Simulation summary

LaScCu4 (space group P6/mmm), (10-13) surface; r2SCAN+rVV10; surface energy: 1.48 J/m²
NiCrO4 (space group Cmcm); r2SCAN; bulk modulus: 88 GPa
InIrMg (space group Pmmm); r2SCAN; energy of formation: -0.39 eV per atom
langasite-type Fe<sub>3</sub>O<sub>14</sub>Si<sub>2</sub>Sr<sub>3</sub>Ta; PBE0; calculated least direct gap: 5.15 eV; calculated band gap with spin-orbit coupling: 4.95 eV; density: 4.79 g/cm³; energy above competing phases: -1 meV/atom
MnO<sub>4</sub>Pt (space group P2<sub>1</sub>/c); r2SCAN; largest atomic moment: 2.40 μB; magnetisation: 0.00 T; lead of parallel spins over the best other order: -26 meV per magnetic atom
AuKO (space group I4/mmm), neutral potassium monovacancy (VK), under potassium-rich conditions; r2SCAN; defect formation energy: 3.36 eV
Be<sub>2</sub>Te<sub>3</sub>Zn (space group Imm2); r2SCAN; density: 5.26 g/cm³; energy above competing phases: 10 meV/atom; cohesive energy: 3.13 eV/atom
SSeSn (space group P2<sub>1</sub>/c); an optimally tuned hybrid with spin-orbit coupling; calculated band gap: 2.84 eV [measured: SSeSn (alloy, P-3m1): band gap = 1.59 eV (nanostructure, diffuse reflectance)]
RbYO2 (space group R-3m); r2SCAN; bulk modulus: 88 GPa
O<sub>3</sub>SnZr (space group Amm2); r2SCAN+rVV10; net moment: 0.00 μB per atom
B<sub>2</sub>Ir<sub>2</sub>La (space group Fddd); r2SCAN+rVV10; density: 11.90 g/cm³; energy above competing phases: -54 meV/atom; cohesive energy: 7.23 eV/atom; states at Fermi level: 0.40 per eV per atom
Lu<sub>2</sub>O<sub>7</sub>Zr<sub>2</sub> (space group C2/m); PBEsol, at the ground state's structure; estimated depth of Ce³⁺'s 5d level below the conduction band: 0.12 eV
CaGa<sub>2</sub>P<sub>2</sub> (space group P6<sub>3</sub>/mmc); HSE06; energy of formation: -0.77 eV per atom
BeSe<sub>4</sub>Zn<sub>3</sub> (space group P-43m), silver-on-zinc substitution (AgZn); the study of a defect (r2SCAN, against HSE06's band edges, with one trapped carrier's self-interaction removed); defect's formation energy in mid-gap, under the growth that favours it: 0.11 eV
Ca<sub>3</sub>Ga<sub>3</sub>NbO<sub>14</sub>Si<sub>2</sub> (space group P321), (10-10) surface; r2SCAN (remark: with the H2O split); adsorption energy of H2O on a metal or metalloid ion: -1.77 eV; adsorption energy of H2O on a metal or metalloid ion less that of NH3: -0.66 eV
MgO<sub>4</sub>Se (space group Cmcm), (112) surface; r2SCAN+rVV10; ionization potential: 8.11 eV
orthorhombic CuTe, (001) surface; r2SCAN+rVV10; work function: 4.66 eV
Ag<sub>2</sub>Ga<sub>2</sub>SSe<sub>3</sub> (space group C2), magnesium-on-gallium substitution (MgGa); a hydrogen-like model (on r2SCAN's band mass) (remark: a hydrogen-like estimate); defect's acceptor level, above the valence-band top: 0.06 eV; defect's deepest level, from the nearer band edge: 0.06 eV
GeRh<sub>48</sub>W<sub>23</sub> (space group Pm); r2SCAN; energy of formation: -0.26 eV per atom
Mo3Zn2N (space group P4132), (110) surface; r2SCAN; surface energy: 2.27 J/m²
Cd<sub>2</sub>Cu<sub>10</sub>Hg<sub>3</sub>S<sub>20</sub>Sn<sub>5</sub> (space group C2); r2SCAN; energy of formation: -0.44 eV per atom
Ir<sub>2</sub>Zn<sub>5</sub> (space group C2/c); r2SCAN; elongation of the equilibrium shape: 1; flatness of the equilibrium shape: 1.11; share of the equilibrium shape on its main form of face: 25 %; mean surface energy of the equilibrium shape: 1.42 J/m²; formation energy of a 5 nm particle: -0.082 eV per atom; sphericity of the equilibrium shape: 0.94
8H-SiC (space group P63mc); DD-RSH-CAM; calculated excess of the least direct gap over the band gap by DD-RSH-CAM: 1.20 eV
Be<sub>2</sub>GaRu<sub>2</sub> (space group I4/mmm); r2SCAN (remark: the magnetic order is undecided); largest atomic moment: 0.25 μB; magnetisation: 0.00 T; size of the spin polarisation at Fermi level: 0.00 %; lead of parallel spins over the best other order: -2 meV per magnetic atom